Calculated properties

Mo2P3 (P-6m2), +2.25% biaxial strain in the (0001) plane / GGA-PBEsol / computed band gap 0.00 eV
TiCoCuGa (F-43m), pressure: 4 GPa / DFT-LDA / computed band gap 0.00 eV
RhAgCu$_{2}$ (Fm-3m) / DFT-LDA / computed band gap 0.00 eV
RbAg3Te2 (P-3m1), +1.6% biaxial strain in the (0001) plane, other dimensions held / RS-DDH / computed band gap 2.95 eV
Sr$_{2}$RhZn (Amm2) / HISS+SOC / computed band gap 0.00 eV
Ge$_{2}$Si (P-3m1), -1.5% biaxial strain parallel to (0001) / r2SCANh / computed band gap 0.95 eV
MgYCu2Ga2 (P-3m1), on the lattice of MgYIr2Ga2 / HSE / computed band gap 0.00 eV
silver aluminum diselenide (R-3m) / DFT-LDA (remark: doubtful: the gap is so narrow that the bands may be crossed or inverted) / computed band gap 0.13 eV [experiment: AgAlSe2 (I-42d): band gap 2.7 eV (powder, diffuse reflectance)]
CoSi$_{2}$Al$_{6}$ (P-62m), in the unit cell of CoGa$_{2}$Al$_{6}$ / HISS / computed band gap 0.00 eV
CuScS$_{2}$ (I-42d) / HSE / computed band gap 2.25 eV [experiment: CuScS2 (P3m1): band gap 1.8 eV (optical absorption)]
La$_{3}$Y$_{3}$Zn$_{3}$AlGa$_{2}$ (Imm2) / HSE / computed band gap 0.00 eV
In3GaSe2S2 (Cm), at 1.5 GPa / B1WC / computed band gap 1.91 eV
Bi$_{2}$S$_{2}$Se (R3m) / DFT-LDA / computed band gap 0.25 eV
Y$_{2}$In (P6$_{3}$/mmc), uniaxial strain ∥ [1-100]: -1.2% / HSE / computed band gap 0.00 eV
ordered In$_{0.6}$Al$_{0.4}$P$_{0.8}$Sb$_{0.2}$ (R3m) / optB88-vdW / computed band gap 0.00 eV
Ti$_{2}$IrRhSb$_{2}$ (P-4m2) / TASK / computed band gap 1.13 eV
Zn2SnSeS3 (Cm) / HSE / computed band gap 2.60 eV
tetradymite-type Sb$_{2}$SeTe$_{2}$ (R-3m), sheared by +2.25% between the [1-100] and [0001] axes / evGW0@r2SCAN / computed band gap 0.31 eV [experiment: unstrained Sb2SeTe2 (R-3m): band gap 0.34 eV (296 K, optical transmission)]
Rb2NaLiSe2 (P-4m2), on the lattice of Rb2NaLiS2 / evGW@r2SCAN / computed band gap 5.00 eV
Ta$_{2}$SiP (P4mm), in the unit cell of W$_{2}$SiP / HSE / computed band gap 0.00 eV
Mo$_{2}$CuRh (P4/mmm) / HSE / computed band gap 0.00 eV
LiIn$_{2}$SbTe$_{2}$ (I-4m2), -0.75% biaxial strain parallel to (110) / GGA-PBEsol / computed band gap 0.35 eV
WZ aluminium arsenide, pressure: 3 GPa / HSE / computed band gap 2.41 eV [experiment: AlAs (F-43m) at ambient pressure: band gap 2.2 eV (0 K)]
Ta3VGa4 (Cm) / r2SCAN+rVV10+SOC / computed band gap 0.00 eV